{"formula": "BiSbSeTe2", "sg": "R3m", "xc": "GW (G0W0 from PBEsol)", "remark": "doubtful: the gap is so narrow that the bands may be crossed or inverted", "theoretical energy gap [eV]": 0.09}
{"formula": "CHf2N", "sg": "C2", "case": "under biaxial strain of +0.75% in the (001) plane", "xc": "LDA", "density of electronic states g(E) within roughly 0.4 eV on either side of the Fermi level [states/eV per atom]": 0.238}
{"formula": "YCu2Er", "sg": "Fm-3m", "xc": "SevenNet-l3i5 (machine-learned potential)", "polycrystalline longitudinal sound velocity [km/s]": 3.684, "v_t (polycrystal) [km/s]": 1.797, "Debye temperature (elastic) [K]": 219.1}
{"formula": "Pd", "sg": "Fm-3m", "xc": "r2SCAN", "second-order elastic constant C44 [GPa]": 59.93, "ν_H": 0.400, "polycrystalline longitudinal sound velocity [km/s]": 4.499, "v_t (polycrystal) [km/s]": 1.834, "Debye temperature (elastic) [K]": 250.8, "measured": "C44 = 71.37 GPa (single crystal, 293 K, ultrasonic), Poisson's ratio = 0.393 (polycrystal, 291 K, cast), longitudinal speed of sound = 4.599 km/s (298 K, quasi-isotropic), transverse speed of sound = 2.005 km/s (cubic, 0 K), Debye temperature = 274 K (bulk value)"}
{"formula": "Bi2O2Se", "sg": "I4/mmm", "case": "under biaxial strain of +1.6% in the (110) plane", "xc": "RPBE", "volume [Å^3/atom]": 20.8, "measured": "unstrained Bi2O2Se (I4/mmm): volume = 18.49 Å³/atom (diffraction)"}
{"formula": "AuCuInSn", "sg": "P3m1", "xc": "MACE-MPA-0 (machine-learned potential)", "volume [Å^3/atom]": 21.3}
{"formula": "Zn5S4Se", "sg": "Cm", "xc": "PBEsol", "theoretical minimum vertical band gap [eV]": 1.803}
{"formula": "BaSe3", "sg": "P-421m", "case": "+3% uniaxial strain along [100]", "xc": "GW (G0W0 from PBE)", "theoretical energy gap [eV]": 1.74, "measured": "unstrained BaSe3 (P-421m): band gap = 1.6 eV (powder, optical absorption edge)"}
{"formula": "Hf2ZrSiO8", "sg": "Cm", "case": "at 5 GPa", "xc": "HSE06@PBE", "theoretical minimum vertical band gap [eV]": 5.558}
{"formula": "Ag5Au3", "sg": "Pm", "case": "uniaxial strain ∥ [100]: -1%", "xc": "EAM (force field)", "strain-induced change in total energy [meV/atom]": 0.382, "stress along the uniaxial loading direction (positive for tension) [GPa]": -0.718}
{"formula": "LuGa2AlS6", "sg": "R3", "case": "+3% biaxial strain in the (0001) plane", "xc": "PBEsol", "lattice strain Δd/d_0 of the (0001) planes [%]": -2.518}
{"formula": "PdS2", "sg": "Pbca", "case": "uniaxial strain ∥ [001]: -2%", "xc": "PBE+D3(BJ)", "unit-cell parameter a [Å]": 5.542, "cell length b [Å]": 5.600, "unit-cell edge length c [Å]": 6.938, "ρ [g/cm³]": 5.261, "longest S bond length in the first coordination shell [Å]": 2.351, "measured": "PdS2 (Pbca): a = 5.46, b = 5.541, c = 7.531 Å (powder, on the paper's own axes); unstrained PdS2 (Pbca): density = 4.91 g/cm³"}
{"formula": "ordered Ge0.25Si0.75O2", "sg": "Pmmm", "case": "P = 15 GPa", "xc": "GLLB-SC", "hole effective mass m_h* harmonically averaged over directions [m_e]": 1.401}
{"formula": "Pd2Ru2GeSi", "sg": "P-6m2", "xc": "LDA", "density of electronic states g(E) within roughly 0.2 eV on either side of the Fermi level [states/eV per atom]": 0.701}
{"formula": "Ba3Lu2S6", "sg": "I4/mmm", "xc": "PET-OMAD-S (machine-learned potential)", "ΔE_f [eV/atom]": -1.99}
{"formula": "Ca2O6TiZr", "sg": "Fm-3m", "xc": "PBE", "volume [Å^3/atom]": 12.9}